## Ti3Hg (space group Pm-3m)
DFT (r2SCAN) results
mean atomic volume: 17.5 A^3/atom
measured: volume 18.07 Å³/atom (diffraction)

## Fe₂InP (space group P2₁, no. 4)
DFT (PBEsol) results
mean atomic volume: 13.5 A^3/atom

## alpha-MnTe (space group P63/mmc)
DFT (PBEsol) results
mean atomic volume: 21.5 A^3/atom
measured: volume 25.70 Å³/atom (300 K, diffraction)

## Sn₃SSe₂ (space group P3̄m1, no. 164), under an applied pressure of 1.5 GPa
DFT (PBEsol) results
mean atomic volume: 24.7 A^3/atom

## In₃GaN₄ (space group P3m1, no. 156), uniaxial [0001] strain of +1.6%
LAK results
mean atomic volume: 15.2 A^3/atom

## GaAl₂As₃ (space group P3m1, no. 156), -2.4% (0001) biaxial strain
PET-MAD-S 1.6+D3(BJ) (machine-learned potential) results
mean atomic volume: 21.7 A^3/atom

## Sn₅ZnO₆ (space group Pmm2, no. 25), uniaxial [010] strain of -1%
r2SCAN+D3(BJ) results
mean atomic volume: 17.1 A^3/atom

## YSc₂GaN₄ (space group R3m, no. 160)
DFT (PBE) results
mean atomic volume: 11.9 A^3/atom

## FePt₂Ni (space group P4/mmm, no. 123), uniaxial [001] strain of -1%
DFT (PBEsol) results
mean atomic volume: 13.1 A^3/atom

## rutile cobalt(II) fluoride, -3.6% (001) biaxial strain
PBEsol+U results
mean atomic volume: 11.2 A^3/atom
measured: unstrained CoF2 (P42/mnm): volume 11.68 Å³/atom (293 K, diffraction)

## HfZr₂NbO₈ (space group Pmm2, no. 25)
MACE-MPA-0 (machine-learned potential) results
mean atomic volume: 11.4 A^3/atom

## Mg₄PbSiO₈ (space group F4̄3m, no. 216)
MACE-MPA-0 (machine-learned potential) results
mean atomic volume: 11.1 A^3/atom

## Ni₄GeSi₃ (space group P2₁, no. 4), under an applied pressure of 2 GPa
DFT (r2SCAN) results
mean atomic volume: 12.1 A^3/atom

## Al3GaSb4 (space group P-43m), at 6 GPa
DFT (PBE) results
mean atomic volume: 27.4 A^3/atom

## TiW (space group Pmmn, no. 59)
PET-MAD-S 1.6 (machine-learned potential) results
mean atomic volume: 16.4 A^3/atom

## lanthanum scandate (LaScO₃) (space group P3m1, no. 156)
DFT (LDA) results
mean atomic volume: 13.3 A^3/atom
measured: LaScO3 (Pnma): volume 13.31 Å³/atom (diffraction)

## hexagonal lanthanum oxide (space group P3̄m1, no. 164), -1.5% (0001) biaxial strain
DFT (r2SCAN) results
mean atomic volume: 16.2 A^3/atom
measured: unstrained La2O3 (Ia-3): volume 18.62 Å³/atom (diffraction)

## SbTaBi₂Br₂ (space group P6̄m2, no. 187)
optB88-vdW results
mean atomic volume: 27.4 A^3/atom

## Ga₃AlAs₃Sb (space group P3m1, no. 156)
DFT (PBEsol) results
mean atomic volume: 24.3 A^3/atom

## SnGeSi₂O₈ (space group C2, no. 5), uniaxial [100] strain of -1%
DFT (PBE) results
mean atomic volume: 16.1 A^3/atom

## antimony trisulfide (Sb₂S₃) (space group Pnma, no. 62)
PET-MAD-S 1.6+D3(BJ) (machine-learned potential) results
mean atomic volume: 24.5 A^3/atom
measured: volume 24.38 Å³/atom (293 K, diffraction)

## Pb₂WO₅ (space group Pnma, no. 62)
DFT (PBEsol) results
mean atomic volume: 14.2 A^3/atom

## zirconium titanate (ZrTiO₄) (space group Cmmm, no. 65), -0.8% (100) biaxial strain
DFT (PBEsol) results
mean atomic volume: 11.4 A^3/atom

## Sb₂SeTe₂ (space group C2/m, no. 12)
PBE+D3(BJ) results
mean atomic volume: 29.0 A^3/atom
measured: Sb2SeTe2 (R-3m): volume 30.32 Å³/atom (302 K, diffraction)